{"compound": "Ba2Ag4SnAs3", "space_group": "P-4m2", "method": "PET-MAD-S 1.6 (machine-learned potential)", "volume per atom [Å^3/atom]": 24.3}
{"compound": "TaPtCuZn", "space_group": "F-43m", "method": "DFT-r2SCAN", "volume per atom [Å^3/atom]": 14.6}
{"compound": "Au3TaSe3S", "space_group": "R3m", "method": "DFT-r2SCAN", "volume per atom [Å^3/atom]": 27.5}
{"compound": "Y3Au3Ag3In2Ga", "space_group": "Imm2", "method": "SOGGA", "volume per atom [Å^3/atom]": 19.6}
{"compound": "Zr4TiN5", "space_group": "I4/m", "method": "DFT-PBEsol", "volume per atom [Å^3/atom]": 11.4}
{"compound": "Sn2HgBi2", "space_group": "P-1", "method": "DFT-PBEsol", "volume per atom [Å^3/atom]": 28.3}
{"compound": "Ti2VSi2", "space_group": "P4/mbm", "method": "mBEEF", "volume per atom [Å^3/atom]": 14.4}
{"compound": "Y2BiCu3O6", "space_group": "C2/m", "method": "DFT-r2SCAN", "volume per atom [Å^3/atom]": 15.9}
{"compound": "NaCN4H3O", "space_group": "Pmma", "method": "r2SCAN+D3(BJ)", "volume per atom [Å^3/atom]": 9.9, "experimental value": "volume = 10.64 Å³/atom (diffraction)"}
{"compound": "RuPt5Ag4Cu4", "space_group": "P1", "method": "DFT-PBEsol", "volume per atom [Å^3/atom]": 14.4}
{"compound": "Sc2CF2", "space_group": "R-3m", "method": "r2SCAN+D3(BJ)", "volume per atom [Å^3/atom]": 13.0}
{"compound": "SrCaSe3S", "space_group": "Aem2", "method": "DFT-r2SCAN", "volume per atom [Å^3/atom]": 25.3}
{"compound": "AgHgSI", "space_group": "P2_12_12_1", "method": "r2SCAN+D4", "volume per atom [Å^3/atom]": 29.3, "experimental value": "AgHgSI (Pmma): volume = 29.06 Å³/atom (diffraction)"}
{"compound": "AgSn5", "space_group": "Cmmm", "method": "DFT-PBEsol", "remark": "doubtful: it relaxed to a cell whose proportions differ from the given one's by over 8%", "volume per atom [Å^3/atom]": 24.6}
{"compound": "Pd2SiGe5P4", "space_group": "P1", "method": "r2SCAN+D3(BJ)-ATM", "volume per atom [Å^3/atom]": 18.2}
{"compound": "Bi6Sb4SeS", "space_group": "C2/m", "method": "PET-OMat-S (machine-learned potential)", "volume per atom [Å^3/atom]": 30.9}
{"compound": "Ga8As5N3", "space_group": "I4/mmm", "method": "DFT-PBEsol", "volume per atom [Å^3/atom]": 15.6}
{"compound": "AgAu3Hg2O8", "space_group": "P-1", "method": "MACE-MPA-0 (machine-learned potential)", "volume per atom [Å^3/atom]": 13.9}
{"compound": "gallium selenide", "space_group": "Fm-3m", "method": "MACE-MPA-0 (machine-learned potential)", "volume per atom [Å^3/atom]": 21.8, "experimental value": "GaSe (P63/mmc): volume = 24.24 Å³/atom (diffraction)"}
{"compound": "Sc2CuAgO4", "space_group": "C2/m", "method": "SevenNet-0 (machine-learned potential)", "volume per atom [Å^3/atom]": 13.6}
{"compound": "Ti6AlGaC", "space_group": "F-43m", "method": "mBEEF", "volume per atom [Å^3/atom]": 15.2}
{"compound": "Rh6NiAl5", "space_group": "Cmmm", "method": "SevenNet-l3i5 (machine-learned potential)", "volume per atom [Å^3/atom]": 13.5}
{"compound": "MgYAgAu", "space_group": "I4/mmm", "method": "r2SCAN+SOC", "volume per atom [Å^3/atom]": 20.5}
{"compound": "Mn6In3GaAl2", "space_group": "Cm", "method": "MACE-MPA-0 (machine-learned potential)", "remark": "doubtful: it relaxed to a cell whose proportions differ from the given one's by over 8%", "volume per atom [Å^3/atom]": 15.5}